First-principles data

rhombohedral Nb₂VC₂ in R-3m; r2SCAN; magnetic moment per atom: 0.0 μB per atom
tetragonal Cu₂TiAl in P4/mmm, non-spin-polarized; r2SCAN; volume per atom: 13 Å³ per atom [lab value: Cu2TiAl (Fm-3m): volume = 13.66 Å³/atom (diffraction)]
K3CuO4 in Immm; r2SCAN (remark: the magnetic order is undecided); maximum local magnetic moment: 0.44 μB; saturation magnetic polarisation Js: 0.17 T; E(lowest non-FM order) − E(FM): 1 meV per magnetic atom
tetragonal Li₂ZnSiS₄ in I-4; r²SCANh; calculated minimum direct band gap: 4.53 eV; density: 2.53 g/cc
cubic KBaCeBiO₆ in F-43m; HSE06; calculated minimum direct band gap: 3.50 eV
trigonal Ni₃Cl₈ in P-3m1; r2SCAN; magnetic moment per atom: 0.0 μB per atom
tetragonal Ba₂NF in I4₁/amd; r2SCAN; calculated band gap Eg: 0.5 eV
TiNb3O6 in R-3; DD-r²SCANH with spin-orbit coupling; calculated band gap Eg: 1.3 eV
cubic CsPF₆ in Pa-3; r2SCAN; high-frequency dielectric constant ε∞ (r2SCAN): 1.87
triclinic Mn₂VWO₆ in P1; r²SCAN+U (remark: the magnetic order is undecided); maximum local magnetic moment: 4.12 μB; saturation magnetic polarisation Js: 0.00 T
MnScSb2O6 in P1; r²SCAN+rVV10 (remark: the magnetic order is undecided); magnetic moment per atom: 0.4 μB per atom
tetragonal KBiTe₂ in I4/mcm; r²SCAN+rVV10; E_f: -0.6 eV per atom